According to vdW-DF-cx, Sc2InAlN4 (R3m) has a hole mass (harmonic mean over directions) of 0.612 m_e.
According to HISS, monoclinic ZnSnSb<sub>2</sub> (zinc tin antimonide) (#8) has a computed band gap of 0.0 eV. In experiments on ZnSnSb2 (I-42d), the band gap is 0.4 eV.
According to rSCAN, cubic ScNi<sub>5</sub> (#216) (+1.6% isotropic strain within the (111) plane) has a density of states within about 0.2 eV of the Fermi level of 1.363 states/eV per atom.
At the PET-OMat-S (machine-learned potential) level, orthorhombic Fe<sub>4</sub>AsP (#74) (remark: not the ground state) shows a shear modulus (Hill average) of 55.20 GPa, a Young's modulus (Hill average) of 148.0 GPa, a Poisson's ratio (Hill average) of 0.341, a longitudinal speed of sound in a polycrystal of 5.485 km/s, a transverse speed of sound in a polycrystal of 2.696 km/s and an elastic Debye temperature of 393.7 K.
At the r2SCAN level, HfSnO4 (Cmmm) (-1.5% biaxial strain in the (001) plane) shows a longest distance from Sn to its first shell of neighbours of 2.076 Å and a strain normal to the (001) plane of 1.031 %.
At the MACE-MPA-0 (machine-learned potential) level, tetragonal PdPtNi<sub>2</sub>GeSi (#99) (-2.4% uniaxial strain parallel to [110]) (remark: without LO-TO splitting) shows a highest zone-center phonon of 394 cm⁻¹.
At the r2SCAN level, cubic BaLa<sub>2</sub>O<sub>4</sub> (#227) shows an electron effective mass of 0.52 electron masses.
At the PBEsol level, monoclinic Al<sub>3</sub>GaS<sub>4</sub>Te<sub>2</sub> (#8) shows a transverse speed of sound in a polycrystal of 2.369 km/s and an elastic Debye temperature of 266.7 K.